Cs2NaCeCl6 [Fm-3m], substitutional Ba on the Cs site (Ba_Cs), 1 in every 8 substituted / r2SCAN / calculated width of the largest electronic gap close to E_F: 3.939 eV / calculated energy gap between occupied and unoccupied states: 0.000 eV [measured: Cs2NaCeCl6 (Fm-3m): optical gap = 3.52 eV (nanostructure, UV-vis absorption)]
VPd [P4/mmm], (110) surface, 9.4 Å film / r2SCAN / DOS near E_F (about ±0.2 eV): 1.223 states/eV per atom